Simulation summary

[PBEsol] rhombohedral Sc4Te2Se [R-3m, No. 166]: formation energy from the elements = -1.08 eV atom⁻¹
[PBE0@PBE] orthorhombic CsPbI3 [Amm2, No. 38]: calculated direct band gap = 2.589 eV
[PBEsol] rhombohedral LaYCF [R3m, No. 160]: mean atomic volume = 17.2 Å³/atom
[PBE+D3(BJ)] NbWS4 [Cm], -2.4% biaxial strain in the (100) plane: a-axis lattice constant = 12.00 Å, b lattice parameter = 3.153 Å, unit-cell parameter c = 5.476 Å, crystal density = 6.573 g/cm^3, ⟨d_NN⟩ = 2.405 Å, distance from sulfur to the closest atom in its first coordination shell = 2.396 Å
[GLLB-SC] Sn3Ge3N8 [C2], +1% uniaxial strain along [100], other dimensions held (remark: doubtful): hole conductivity effective mass (directional harmonic mean) = 1.987 mₑ
[PBE] trigonal BaAlGeH [P3m1, No. 156]: mean atomic volume = 21.9 Å³/atom [experiment: volume 21.32 Å³/atom (300 K, diffraction)]
[PET-OMat-S (machine-learned potential)] trigonal Ga3Al3N3As2P [P31m, No. 157]: c44 = 40.77 GPa, ν_H = 0.281, calculated Vickers hardness (empirical relation) = 6.918 GPa, isotropic aggregate V_P = 5.944 km/s, S-wave velocity of the polycrystalline material = 3.281 km/s, θ_D^el = 426.0 K
[LDA] trigonal W2SSe3 [P3m1, No. 156], +0.5% uniaxial strain along [1-100]: calculated electronic band gap = 0.74 eV
[PBE] δ-WN [P-6m2, No. 187], +2.4% biaxial strain in the (0001) plane: a-axis lattice constant = 2.940 Å, unit-cell parameter c = 2.855 Å, crystal density = 15.37 g/cm^3, ⟨d_NN⟩ = 2.218 Å, distance from tungsten to the closest atom in its first coordination shell = 2.218 Å, distance from W to its farthest first-shell neighbor = 2.218 Å [experiment: unstrained WN (delta, hexagonal, P-6m2): a = 2.893, c = 2.826 Å; unstrained WN (hexagonal, P-6m2): density 15940 kg/m³, or 15.94 g/cm³]
[PBE] SrBaRu2O6 [I-42m]: total magnetic moment per atom = 0.37 μB per atom
[HSE06] HfSe2, isolated sheet, +2% biaxial strain in its plane: calculated direct band gap = 2.316 eV
[SevenNet-l3i5 (machine-learned potential)] gamma-TiCu [P4/nmm]: E − E(P-6m2) = -317.9 meV atom⁻¹
[LDA] monoclinic SbFeO2F2 [C2/c, No. 15]: total magnetic moment per atom = 0.00 μB per atom
[PBE] hexagonal LaNi2Zn [P63/mmc, No. 194], +2.4% biaxial strain in the (0001) plane: average DOS within approximately ±0.4 eV of the Fermi level = 0.631 states/eV per atom
[PBE0@PBE] In2GaAlO6 [R3], +0.8% biaxial strain in the (0001) plane: calculated electronic band gap = 4.00 eV
[PBE] L12 Pd3Pt [Pm-3m], on the lattice of Pd3Fe: average DOS within approximately ±0.2 eV of the Fermi level = 1.884 states/eV per atom, average Fermi velocity = 2.788 10⁵ m/s